| crystal | space group | system | theory | remark | result | experimental value |
|---|---|---|---|---|---|---|
| MgAgCl₃ | P-31m, trigonal | (10-10) surface, film thickness 17.0 Å | DFT (LDA) | - | electron affinity χ 4.34 eV | - |
| La₂PdSi₃ | Fmmm, orthorhombic | neutral La-site vacancy (next to 4 Pd and 8 Si), pure-element reservoirs, 24-atom supercell | DFT-PBEsol | - | energy of formation 4.24 eV | - |
| MnFe2Ni | P-6m2 | (11-20) surface, 3.7 Å film | DFT-PBEsol | - | DOS near EF (about ±0.2 eV) 1.251 states/eV per atom; electron spin polarization in an energy window around EF -28.97 % | - |
| ZrP2S6 | P42/m | Pb substituting for P, 1 in 8 | DFT (LDA) | - | total magnetic moment per cell 1 μ_B; largest local magnetic moment (spin contribution) 0.340 μ_B | - |
| Pd₂Ge₃ | Pnma, orthorhombic | Co substituting for Pd (6-fold site), 6.25% Co doping | optB88-vdW | - | DOS near EF (about ±0.4 eV) 0.291 states/eV per atom | - |
| Ba₂BiTaO₆ | R-3, rhombohedral | Co substituting for Ta, on 1 of 4 sublattice sites | r2SCAN+rVV10 | - | total magnetic moment per cell 2 μ_B; largest local magnetic moment (spin contribution) 2.356 μ_B | - |
| Y₅AuSe₄ | I4/m, tetragonal | (100) surface, film thickness 9.0 Å | DFT-r2SCAN | - | specific surface energy 1.02 J/m² | - |
| Ca4IrO6 | R-3c | C substituting for O, 1 in 24 | DFT-PBEsol | - | total magnetic moment per cell 2 μ_B; largest local magnetic moment (spin contribution) 0.412 μ_B | - |
| B3N2As | P3m1 | neutral B vacancy (site 3 of 6), 48-atom cell | GFN1-xTB (tight binding) | - | DOS near EF (about ±0.4 eV) 0.040 states/eV per atom | - |
| CuAl₂O₄ | I4₁/amd, tetragonal | Mg substituting for Cu, on 1 of 4 sublattice sites | MACE-MPA-0 (machine-learned potential) | - | ΔE_sub -5.11 eV | - |
| Zr₂Ti₂As₄Te₃Se | C2, monoclinic | - | DFT-r2SCAN | - | calculated electronic band gap 0.00 eV | - |
| KGeVCl₆ | P312, trigonal | - | DFT-r2SCAN | - | magnetization M 0.22 Bohr magnetons per atom | - |
| Mg₄Pt₂GaGe | - | (11-20) film, film thickness ~11 Å, plane indexed on the ordered lattice | HISS | - | work function Φ 4.31 eV | - |
| La₂AsTe | P4/mmm, tetragonal | neutral Te-on-As antisite, simulation box of 32 atoms | DFT-r2SCAN | doubtful | DOS near EF (about ±0.4 eV) 0.498 states/eV per atom | - |
| LiNbO3-type MgTiO3 | R3c | - | TPSS | - | median of the optical transition energies 6.500 eV | - |
| Ba4SSe3 | R-3m | - | DFT-r2SCAN | - | ΔHf -2.40 eV atom⁻¹ | - |
| Ir3CoSi2 | Pmc21 | (110) surface, 10.4 Å film | HSEsol | - | DOS near EF (about ±0.2 eV) 0.299 states/eV per atom; largest local magnetic moment (spin contribution) 2.124 μ_B | - |
| Sc₂IrAg | Fm-3m, cubic | (110) surface, film thickness 4.6 Å | PET-OMat-S (machine-learned potential) | - | specific surface energy 1.06 J/m² | - |
| Ac₂SnAt₂ | - | Ge substituting for Sn in a sheet, on 1 of 7 sublattice sites | HISS | - | electron affinity χ 3.86 eV | - |
| La₂YNi | Pnma, orthorhombic | (100) surface, film thickness 10.4 Å | DFT-PBEsol | - | specific surface energy 1.16 J/m² | - |
| TaVSi | P4/nmm, tetragonal | (100) surface, film thickness 12.3 Å | DFT-PBEsol | - | specific surface energy 3.04 J/m² | - |
| Fe₂Co₃Pt₅ | P4/mmm, tetragonal | - | EAM (force field) | - | isotropic shear modulus μ (Hill approximation) 62.28 GPa; VRH Young's modulus 171.1 GPa; c11 335.4 GPa; c12 157.8 GPa; c13 204.1 GPa; c33 240.2 GPa | - |
| Pu₄SeS₃ | Pm-3m, cubic | neutral S-site vacancy, simulation box of 32 atoms | DFT-PBEsol | - | DOS near EF (about ±0.4 eV) 2.973 states/eV per atom; electron spin polarization in an energy window around EF 88.17 %; total magnetic moment per cell 91.42 μ_B; largest local magnetic moment (spin contribution) 4.981 μ_B | - |
| zinc-blende GaSb | F-43m | Sc substituting for Ga, 1 in 16 | DD-r2SCANH | - | calculated largest energy gap near the Fermi level 0.877 eV; calculated E_LUMO − E_HOMO 0.877 eV | undoped GaSb (zinc blende, F-43m): band gap 0.72 eV (300 K, optical absorption) |
| TaNb2Si2 | P4/mbm | - | PET-OMAD-S (machine-learned potential) | - | isotropic shear modulus μ (Hill approximation) 100.5 GPa; VRH Young's modulus 254.8 GPa; c11 324.0 GPa; c12 128.8 GPa; c13 123.6 GPa; c33 260.6 GPa | - |
| Pt3Ag2 | P-3m1 | (10-10) surface, 9.5 Å film | DFT-HSE06 | doubtful | work function Φ 4.75 eV | - |
| NaO₂Cl | C2/c, monoclinic | (010) surface, film thickness 12.9 Å | DFT-HSE06 | - | calculated smallest direct gap 4.319 eV | - |
| LaYAu₄ | P4/mmm, tetragonal | (101) surface, film thickness 10.4 Å | DFT (LDA) | doubtful: it includes the strain energy of another functional's geometry | specific surface energy 1.32 J/m² | - |
| Mg₂LaSnGe | I4mm, tetragonal | - | OFR2 | - | DOS near EF (about ±0.2 eV) 0.460 states/eV per atom | - |
| PtCu₅Zn₆ | Immm, orthorhombic | neutral Cu-site vacancy (site 3 of 3), pure-element reservoirs, 36-atom supercell | DFT-r2SCAN | doubtful: it relaxed to a cell whose proportions differ from the given one's by over 8% | energy of formation 0.49 eV | - |
| PtNi8 | I4/mmm | (100) surface, 15.0 Å film | DFT-r2SCAN | - | work function Φ 4.27 eV | - |
| SrMgAg | Pnma | (001) surface, 8.8 Å film | DFT-r2SCAN | - | calculated electronic band gap 0.00 eV | - |